Calculated properties

According to r2SCAN+SOC, the (001) surface of orthorhombic TiPSe in Immm, #71 (thickness t = 12.0 Å) (remark: doubtful: it includes the strain energy of another functional's geometry) has a specific surface energy of 1.43 J m-2. According to DFT-PBEsol, the V_In^0 defect (site 4 of 4) in trigonal In4N3P in P3m1, #156 (pure-element reservoirs, 32-atom supercell) has a formation energy of 4.53 eV. At the SCAN+rVV10 level, the Pt_i^0 defect in tetragonal La2Pt4Al3Si in P-4m2, #115 (pure-element reservoirs, 30-atom supercell) (remark: doubtful: it includes the strain energy of another functional's geometry) shows a formation energy of 0.27 eV. At the MS-B86bl level, the V_Pd^0 defect in tetragonal Zr4PdAg in P4/mmm, #123 (cell size N_atoms = 24) shows a density of states N(E) averaged over approximately E_F ± 0.4 eV of 0.701 states/eV per atom. At the DFT (r2SCAN) level, SrPdO3 in Cmcm shows a ρ of 6.525 g/cm³, a mean nearest-neighbor separation of 2.119 Å, an a of 3.172 Å, a b-axis length of 10.22 Å, a c-axis lattice parameter of 7.600 Å and a Sr–neighbour distance averaged over the 8 closest atoms of 2.548 Å. At the HISS level, the (100) surface of orthorhombic CoPS in Pmn21, #31 (thickness t = 13.4 Å) shows a computed E_g^dir of 0.852 eV. According to vdW-DF2, Ta substituting for Zn in wurtzite ZnSe in P63mc (4.17% Ta) (remark: doubtful: the moment doesn't fit the electron count, so bands are partly filled on this k-mesh) has a computed widest gap in the density of states around E_F of 0.656 eV and a computed energy gap between occupied and unoccupied states of 0.000 eV. When undoped ZnSe (wurtzite, P63mc) is measured, the band gap is 2.8 eV. At the hybrid DFT (HSE06) level, the Si_Cu defect in černýite (Cu2CdSnS4) (substitution level 1/8) (remark: doubtful) shows a computed widest gap in the density of states around E_F of 0.603 eV. In experiments on undoped Cu2CdSnS4 (I-42m), the band gap is 1.37 eV. According to hybrid DFT (HSE06), a neutral C interstitial in NbIr7 in Fm-3m (32-atom cell) has a density of states N(E) averaged over approximately E_F ± 0.4 eV of 0.541 states/eV per atom. According to mBEEF, the Sb_Nb defect in tetragonal Nb4O5 in P42/nmc, #137 (substitution level 1/16) (remark: doubtful: it includes the strain energy of another functional's geometry) has a substitution energy E_sub of 3.95 eV. At the DD-RSH-CAM level, the Bi_Sb defect (site 1 of 2) in triclinic GeSbF5 in P1, #1 (substitution level 1/4) shows a computed widest gap in the density of states around E_F of 7.199 eV and a computed energy gap between occupied and unoccupied states of 7.199 eV. According to r2SCAN+SOC, the V_In^0 defect in orthorhombic CaZnIn in Pnma, #62 (pure-element reservoirs, 24-atom supercell) (remark: doubtful: it includes the strain energy of another functional's geometry) has a formation energy of 1.78 eV. At the rVV10 level, a 2D slab of trigonal GeS in P3m1, #156 (layer count 3) (remark: doubtful) shows an E_vac − E_CBM of 5.89 eV. In experiments on GeS (Pnma), the electron affinity is 4.11 eV (photoemission ionisation energy minus band gap). According to M08-SO, monoclinic Cu3AgCd2Si2S4Te4 in C2, #5 has a computed bandgap energy of 2.93 eV. At the DFT (r2SCAN) level, the (100) surface of tetragonal Sc4CS3 in I4/mmm, #139 (thickness t = 5.0 Å) shows a density of states N(E) averaged over approximately E_F ± 0.2 eV of 0.430 states/eV per atom. At the TM level, the (11-20) surface of trigonal InGaTe in P3m1, #156 (thickness t = 6.2 Å) shows a vacuum work function of 3.75 eV. According to r2SCAN+D4, the (0001) surface of hexagonal LaBr3 (thickness t = 11.1 Å) has a specific surface energy of 0.40 J m-2. According to DFT (r2SCAN), the Cu_Mg defect in rhombohedral MgSc2MnO6 in R-3, #148 (substitution level 1/4) (remark: doubtful) has an a of 5.265 Å, a c-axis lattice parameter of 13.16 Å, an average nearest-neighbor distance at the 6-coordinate dopant site of 2.063 Å and a volume change per atom of 0.029 %. According to HSEsol, the (11-20) surface of rhombohedral Sr2NiGe in R3m, #160 (thickness t = 6.3 Å) has a vacuum work function of 2.78 eV. According to TASK, the V_Ir^0 defect in cubic Sc2IrAl in Fm-3m, #225 (cell size N_atoms = 32) has a density of states N(E) averaged over approximately E_F ± 0.4 eV of 0.370 states/eV per atom. At the hybrid DFT (HSE06) level, the (100) surface of Hf4RhPd in Cmmm (6.9 Å film) shows a computed bandgap energy of 0.00 eV. At the DFT (r2SCAN) level, trigonal MoCrC in P3m1, #156 shows a density of states N(E) averaged over approximately E_F ± 0.4 eV of 0.685 states/eV per atom. According to DFT (r2SCAN), the Ge_Ga defect (site 1 of 8) in monoclinic Ga8P2As3Sb3 in Pm, #6 (substitution level 1/16) (remark: doubtful) has a substitution energy E_sub of 1.39 eV. According to r2SCAN+SOC, the (110) surface of orthorhombic AuGa in Pnma, #62 (thickness t = 9.3 Å) (remark: doubtful: it includes the strain energy of another functional's geometry) has a specific surface energy of 0.87 J m-2.